Formula  Space group  System  lab value  Method  Mean atomic volume [Å3/atom]
orthorhombic CdMgSSe  Pmm2  -0.8% biaxial strain in the (010) plane  -  PET-MAD-S 1.6+D3(BJ) (machine-learned potential)  25
monoclinic HfLaO6Sr2  C2/m  -  -  MACE-MPA-0 (machine-learned potential)  16
Pd5Al  C2/m  -  -  PBEsol  14
orthorhombic BaInPtSn2  Imm2  -  -  PET-MAD-S 1.6 (machine-learned potential)  27
hexagonal AgLiNaSb  P63mc  -  -  r²SCAN  22
orthorhombic CuSn4  Ccce  -  -  PBEsol  23
CsRbTeF6  P3  -  -  PBEsol  19
rhombohedral Ge5SSe2Te2  R3m  -  -  PET-OMAD-S (machine-learned potential)  23
tetragonal ordered Sn0.5Si0.5O2  I-4  at 5 GPa  -  optB88-vdW  13
rock-salt PbSe  Fm-3m  -3.6% uniaxial strain along [111]  unstrained PbSe (Fm-3m): volume 28.67 Å³/atom (298 K, diffraction)  PET-OMAD-S (machine-learned potential)  28
monoclinic AlAs2Ga3N2  Cm  -  -  MS-PBEl  17
tetragonal rubidium azide  P4/mmm  -  -  LDA  17
orthorhombic oxygen  Cmcm  at 6 GPa  -  HSE06+D3  10
monoclinic I2LiO6Rb  Pm  -  -  MS0  20
trigonal Ga2LaSrZn2  P-3m1  -  -  PBEsol  23
tetragonal AgAs4Li3Sr4  I-42m  -  -  HSE06  24
tetragonal CuInO3SeSr2  P4/nmm  -  -  HISS+SOC  17
trigonal N4NbRuTi2  P3m1  -  -  PET-MAD-S 1.6 (machine-learned potential)  10
AlBiTe2  C2/c  -  -  r²SCAN  31
monoclinic AgBiLiLuTe4  P2/m  -  -  AM05  28
trigonal AsP3  P-3m1  -  -  optPBE-vdW  24
TaV2SiC4  P3m1  at 4.5 GPa  -  HSE12s  11
trigonal CoNiP4W2  P-3m1  -  -  OFR2  13
monoclinic CdPbS4Sr2  P2/m  -  -  PBEsol  25